NbMoAlC (P-6m2, no. 187), neutral missing Mo atom, 32-atom host supercell / PBE / average nearest-neighbor outward relaxation at the defect site: -0.052 Å / largest displacement of a host atom: 0.080 Å
Zn2SeO (P-4m2, no. 115) / AM05 (remark: doubtful) / electronic density of states near the Fermi level (within about 0.4 eV): 0.024 states/eV per atom
(100) antiferrodistortive SrTiO3 surface, 5.5 Å thick / rev-vdW-DF2 / valence band maximum below the vacuum level: 5.71 eV [measured: SrTiO3 (cubic perovskite, Pm-3m): ionisation energy 7.5 eV ((001) face, photoelectron spectroscopy)]
Pb4HfTiSn2O12 (I4mm, no. 107) / PBEsol / cell volume per atom: 13.4 Å³/atom
ZrSn3GeC3 (R3m, no. 160) / PET-MAD-S 1.6 (machine-learned potential) / Hill-averaged shear modulus GH: 40.26 GPa / VRH Young's modulus: 107.3 GPa / highest zone-center phonon frequency of the computed cell: 614.4 cm⁻¹ / ΔH_mix relative to Sn4GeC3 (P-43m) and Zr4GeC3 (P-43m): 41.30 meV/atom
In4AsP3 (P-43m, no. 215) / GFN1-xTB (tight binding) / cell volume per atom: 26.9 Å³/atom
(10-10) TiTaAlC surface (P-3m1, no. 164), 13.3 Å thick / PBE / electronic density of states near the Fermi level (within about 0.2 eV): 0.545 states/eV per atom
CuCdAsBr, 2D sheet / r2SCAN / electronic density of states near the Fermi level (within about 0.4 eV): 0.268 states/eV per atom
(001) epsilon-FeSi-type NiSi surface, 6.7 Å thick / PBEsol / work function Φ: 4.69 eV [measured: NiSi (Pnma): work function 4.84 eV]
HgZnSSe (P3m1), Sb substituting for Se, 1 in 9 / PBE0 / theoretical widest gap in the density of states around EF: 1.039 eV / theoretical energy of the lowest unoccupied state relative to the highest occupied state: 1.039 eV / largest local spin magnetic moment μ_spin: 0.219 Bohr magnetons
NbTaCo6 (P4/mmm, no. 123) / PBE / electronic density of states near the Fermi level (within about 0.4 eV): 1.027 states/eV per atom
Hf2TiVO8 (Pm) / r2SCAN / theoretical widest gap in the density of states around EF: 2.334 eV / theoretical energy of the lowest unoccupied state relative to the highest occupied state: 0.787 eV
(010) MgZn2S3 surface (Cm, no. 8), 5.7 Å thick / LDA / γ_surf: 0.71 J/m2
bcc Nb, Ta at a substitutional site, 1/32 substitution / LDA (remark: doubtful: it includes the strain energy of another functional's geometry) / substitution energy: 0.02 eV
TiWPd2Si4 (P4/mmm), Cd substituting for Pd (14-fold site), 1 in 8 / PET-OMAD-S (machine-learned potential) / substitution energy: 2.02 eV
CdGa4As4S (R3m, no. 160) / PBEsol / cell volume per atom: 23.1 Å³/atom
In3AlGa2N6 (P31m), (10-10) surface, 15.2 Å film / HSE06@PBE / theoretical lowest direct band-gap energy E_dir: 1.620 eV
WMo2Si6 (C222, no. 21) / PET-OMat-S (machine-learned potential) (remark: without LO-TO splitting) / highest-frequency Γ mode without LO–TO splitting: 414 cm⁻¹
(11-20) Ga5As4Sb surface (R3m, no. 160), 8.3 Å thick / PBE / γ_surf: 0.48 J/m2
VSnS4 (P2/m, no. 10) / HSE06 (remark: not the ground state) / largest local spin magnetic moment μ_spin: 1.149 Bohr magnetons
beta-ZrNBr, 2D sheet, thickness 1 layer / LDA / conduction-band effective mass: 0.59 m0
CaReH9 (P6_3/mmc, no. 194) / PET-OMAD-S (machine-learned potential) / formation energy per atom: -0.29 eV per atom
(010) Ag2CuSn surface (P2_1/m, no. 11), 6.8 Å thick / PBEsol / γ_surf: 0.88 J/m2
LuN (Fm-3m), (110) surface, 10.1 Å film / WC / theoretical lowest direct band-gap energy E_dir: 0.647 eV [measured: bulk LuN (Fm-3m): smallest direct gap 1.55 eV (optical absorption edge)]
TiMoAl4 (Amm2, no. 38), Zn atom occupying an Al lattice site (site 3 of 4), 1/24 substitution / r2SCAN+rVV10 (remark: doubtful: it includes the strain energy of another functional's geometry) / substitution energy: 0.29 eV
ZrSnHf2Si2O12 (C2) / PBE / theoretical energy band gap: 3.99 eV
(100) BaS2 surface (Cmmm, no. 65), 4.3 Å thick / PBEsol+D3 / EA: 2.29 eV
L12 PtNi3 (Pm-3m, no. 221), neutral missing Ni atom, 32-atom host supercell / PBE / average nearest-neighbor outward relaxation at the defect site: -0.020 Å / largest displacement of a host atom: 0.040 Å
(100) WRuN surface (P4/nmm, no. 129), 4.2 Å thick / r2SCAN / electronic density of states near the Fermi level (within about 0.2 eV): 0.665 states/eV per atom
(100) WMo surface (Cmmm, no. 65), 6.3 Å thick / PBE / work function Φ: 4.01 eV
Bi3SbTe6 (Cm, no. 8), 2D sheet, 3L / LDA (remark: doubtful) / valence band maximum below the vacuum level: 5.24 eV
BaCaZrHfO6 (F-43m, no. 216) / PBEsol (remark: doubtful: the cell and its end members may not have kept one structure) / ΔH_mix relative to Ba2ZrHfO6 (Fm-3m) and Ca2ZrHfO6 (Fm-3m): 6.059 meV/atom